{"compound": "AlIn2GaO6", "space_group": "R3", "method": "SevenNet-l3i5 (machine-learned potential)", "volume [Å³/atom]": 11.2}
{"compound": "MoNbN2", "space_group": "P-6m2", "system": "(0001) biaxial strain, ε = -2%", "method": "PBEsol", "volume [Å³/atom]": 9.9}
{"compound": "ordered Mo0.25W0.75", "space_group": "Fm-3m", "method": "EAM (force field)", "volume [Å³/atom]": 15.9}
{"compound": "cubic NaTaO3", "space_group": "Pm-3m", "method": "PBE", "volume [Å³/atom]": 12.6, "expt.": "volume 12.15 Å³/atom (diffraction)"}
{"compound": "Mo2NbZrN4", "space_group": "P2/m", "system": "(001) biaxial strain, ε = -1.5%", "method": "PBEsol", "volume [Å³/atom]": 10.3}
{"compound": "ScTlS2", "space_group": "P63/mmc", "method": "LDA", "volume [Å³/atom]": 21.5}
{"compound": "ordered Mg0.5Zn0.5O", "space_group": "Cmmm", "system": "(001) biaxial strain, ε = -0.8%", "method": "rigid-ion Morse (force field)", "volume [Å³/atom]": 12.3}
{"compound": "Ga3ScC", "space_group": "Pm-3m", "method": "PBE", "volume [Å³/atom]": 17.0}
{"compound": "IrCu3", "space_group": "Cmmm", "system": "at 4 GPa", "method": "PBEsol", "volume [Å³/atom]": 12.2}
{"compound": "ordered Sc0.6Ga0.4N", "space_group": "C2/m", "system": "(001) biaxial strain, ε = -1.5%", "method": "PBEsol", "volume [Å³/atom]": 10.4}
{"compound": "Ni4Fe", "space_group": "C2/m", "method": "PBE", "volume [Å³/atom]": 11.0}
{"compound": "Co2YKO6", "space_group": "P4/mmm", "method": "MACE-MPA-0 (machine-learned potential)", "volume [Å³/atom]": 11.0}
{"compound": "Hg4GeS6", "space_group": "Cc", "method": "PET-OMAD-S+D3(BJ) (machine-learned potential)", "volume [Å³/atom]": 22.3}
{"compound": "anatase-type ZrO2", "space_group": "I41/amd", "system": "(001) biaxial strain, ε = +1%", "method": "r²SCAN", "volume [Å³/atom]": 14.5, "expt.": "unstrained ZrO2 (P21/c): volume 11.72 Å³/atom (diffraction)"}
{"compound": "ordered Hf0.5Zr0.5Se2", "space_group": "R-3m", "method": "PBEsol", "volume [Å³/atom]": 21.1}
{"compound": "Pb2SSe", "space_group": "P4/mmm", "system": "at 4 GPa", "method": "PBEsol", "volume [Å³/atom]": 25.5}